* NaMgScSe3 (space group R3m): DFT (r2SCAN) average volume per atom 24 Å^3/atom
* Zn2BeSe2Br2 (space group P-4m2): hybrid DFT (HSE06) average volume per atom 24 Å^3/atom
* BeAl4 (space group I4/m): DFT (r2SCAN) average volume per atom 15 Å^3/atom
* WRe6Pt (space group P-6m2): DFT (r2SCAN) average volume per atom 15 Å^3/atom
* Tl2Hg4AlCl9 (space group P-1): HSEsol average volume per atom 32 Å^3/atom
* BiCrO3 (bismuth chromite) (space group C2/c): r²SCAN+U average volume per atom 12 Å^3/atom [measured: volume 11.79 Å³/atom (130 K, diffraction)]
* Cr5O12 (space group R-3): r²SCAN+U average volume per atom 15 Å^3/atom
* ZrTi2Mo (space group Fm-3m): DFT (r2SCAN) average volume per atom 18 Å^3/atom